cryolite-type K<sub>3</sub>YF<sub>6</sub> [P2<sub>1</sub>/c, monoclinic]; r²SCAN+rVV10; calculated E<sub>gap</sub>: 7.4 eV
AlTi<sub>4</sub>N<sub>3</sub> MAX phase; AM05; bulk modulus: 213 GPa [lab value: bulk modulus 216 GPa (powder, synchrotron X-ray diffraction in a diamond anvil cell to 55 GPa)]
NaMgF<sub>3</sub> [Pnma, orthorhombic]; MS2; formation enthalpy: -3.2 eV per atom [lab value: formation enthalpy -1702 kJ/mol (powder, 298 K, precipitation calorimetry)]
InI [Cmcm, orthorhombic]; optB88-vdW; V/N: 38 Å³/atom [lab value: volume 37.35 Å³/atom (diffraction)]
vacancy-ordered double perovskite Rb2TeBr6 [Fm-3m]; PBEsol; calculated minimum direct band gap: 2.12 eV
xenotime-type ScPO<sub>4</sub>; r²SCANh (remark: the highest polar mode's); frequency of the q = 0 transverse optical mode: 1091 cm⁻¹
calcite-type GaBO3 [R-3c]; PBE0; a-axis length: 4.567 Å; lattice constant c: 14.230 Å [lab value: a = 4.571, c = 14.192 Å (single crystal, 293 K, single-crystal X-ray diffraction)]
C14 ScMn2 [P63/mmc]; r2SCAN; V/N: 17 Å³/atom
LuCo3 [R-3m]; r2SCAN; a-axis length: 4.969 Å; lattice constant c: 23.593 Å [lab value: a = 4.955, c = 24.101 Å (PuNi3 type, X-ray diffraction)]
TlTiO(PO4) [Pna21]; r²SCANh; a-axis length: 12.928 Å; unit cell dimension b: 6.490 Å; lattice constant c: 10.532 Å [lab value: a = 12.906, b = 6.468, c = 10.519 Å (293 K, diffraction, on the paper's own axes)]
CoSb<sub>3</sub> [Im-3, cubic]; BLYP; formation enthalpy: 0.0 eV per atom [lab value: formation enthalpy -66 kJ/mol (298 K, thermochemical tables)]
Li<sub>2</sub>B<sub>4</sub>O<sub>7</sub> [I4<sub>1</sub>cd, tetragonal]; optB86b-vdW; formation enthalpy: -2.5 eV per atom [lab value: formation enthalpy -3363.9 kJ/mol]